DFT results

At the HSE06@PBE level, the (0001) surface of lonsdaleite (C) in P63/mmc (14.6 Å film, hydrogen-capped) shows an EA of 0.71 eV. According to DFT (PBEsol), the neutral antimony vacancy (next to 4 Ga) in InGa2AsSb2 in P3m1 (periodic cell with 24 atoms) has a theoretical E_gap (HOMO-LUMO) of 0.000 eV. According to optB88-vdW, a (11-20)-oriented surface of AuGaTe2 in P3m1 (6.6 Å thick) has an ionisation energy of 5.19 eV. According to DFT (PBEsol), a neutral boron interstitial in 4H-Cu in P63/mmc (pure-element reservoirs, 36-atom supercell) (remark: doubtful) has an energy of formation of 1.78 eV. According to PW91, a (0001) film of FeCo2 (about 12 Å thick ({111} on the underlying cubic axes), with Pt for the outermost Co) has an average DOS within approximately ±0.2 eV of the Fermi level of 0.716 states/eV per atom, a spin polarisation in the vicinity of the Fermi level of -54.20 % and a max. atomic spin moment ms of 2.706 μ_B. According to PET-OMat-S (machine-learned potential), TiSnPt2S2Se6 in Cm (remark: doubtful: it includes the strain energy of another functional's geometry) has an energy of mixing ΔE_mix (reference states: SnPtSSe3 and TiPtSSe3, both in space group C2/m) of 19.18 meV atom⁻¹. At the r2SCAN meta-GGA level, a (11-20)-oriented surface of Nb2CoCuSn2 in P3m1 (8.7 Å thick) (remark: doubtful: it includes the strain energy of another functional's geometry) shows a surface energy σ of 1.51 J/m². According to PBE+D3(BJ), a freestanding sheet of NbMoS4 in Cm (layer count 3) has an average DOS within approximately ±0.2 eV of the Fermi level of 0.520 states/eV per atom. According to r²SCANh, SnGeSiN4 in Pm has a theoretical largest spacing between adjacent energy levels near the Fermi level of 2.671 eV and a theoretical E_gap (HOMO-LUMO) of 2.671 eV. At the rSCAN level, a neutral Mo-on-W antisite in WMoSi4 in C2/m (36-atom cell) shows an average DOS within approximately ±0.4 eV of the Fermi level of 0.095 states/eV per atom. According to PBE+D3, a freestanding sheet of CaHBr in P4/nmm (1L) has an ionisation energy of 6.86 eV. At the SCAN level, a tungsten-for-vanadium substitution in half-Heusler VCoSb (1/8 substitution) shows an average DOS within approximately ±0.4 eV of the Fermi level of 0.787 states/eV per atom, a spin polarisation in the vicinity of the Fermi level of 92.24 %, a net spin magnetisation per cell of 9.027 μ_B and a max. atomic spin moment ms of 1.815 μ_B. At the DFT (PBEsol) level, a cadmium-for-gallium substitution (site 1 of 2) in In3Ga2AlP6 in P3m1 (1/6 substitution) shows a theoretical largest spacing between adjacent energy levels near the Fermi level of 0.645 eV and a theoretical E_gap (HOMO-LUMO) of 0.000 eV. At the LAK level, Zr2VW3Si3 in Amm2 shows an average DOS within approximately ±0.4 eV of the Fermi level of 0.642 states/eV per atom. When In (I4/mmm) is measured, the volume is 26.02 Å³/atom (diffraction). At the DFT (PBE) level, In in R-3m shows a cell volume per atom of 27.6 A^3/atom. According to DFT (PBE), VTaC2 in R-3m (remark: doubtful: it includes the strain energy of another functional's geometry) has a ΔEf of -0.51 eV per atom. According to PBE+D3(BJ), the neutral selenium vacancy (site 1 of 3) in ordered GaTe0.25Se0.75 in P3m1 (pure-element reservoirs, 32-atom supercell) (remark: doubtful) has an energy of formation of 3.08 eV. At the DFT (PBEsol) level, a (110)-oriented surface of MnP-type NiSi in Pnma (7.0 Å thick) shows an average DOS within approximately ±0.2 eV of the Fermi level of 0.398 states/eV per atom. According to DFT (PBE), In4GaP5 in Cm has a cell volume per atom of 25.3 A^3/atom. At the DFT (PBE) level, the (001) surface of ReSTe in F-43m (15.3 Å film) shows a surface energy σ of 0.50 J/m². When WS2 (R3m) is measured, the ionisation energy is 5.74 eV (film, 1 layer). At the PBE+D3(BJ) level, a sheet of 3R-WS2 in R3m (1 layer) shows an ionisation energy of 5.69 eV. According to DFT (PBE), ordered PbS0.5Se0.5 in R-3m has a ΔEf of -0.55 eV per atom. According to DFT (PBE), a (001) thin film of Hg (~8 Å thick, outermost Hg replaced by Zn) (remark: doubtful) has an average DOS within approximately ±0.2 eV of the Fermi level of 0.281 states/eV per atom. According to DFT (PBEsol), a phosphorus-for-selenium substitution (3-fold site) in Ir3Te4Se4 in P-1 (1/12 substitution) has an energy of substitution of 0.18 eV.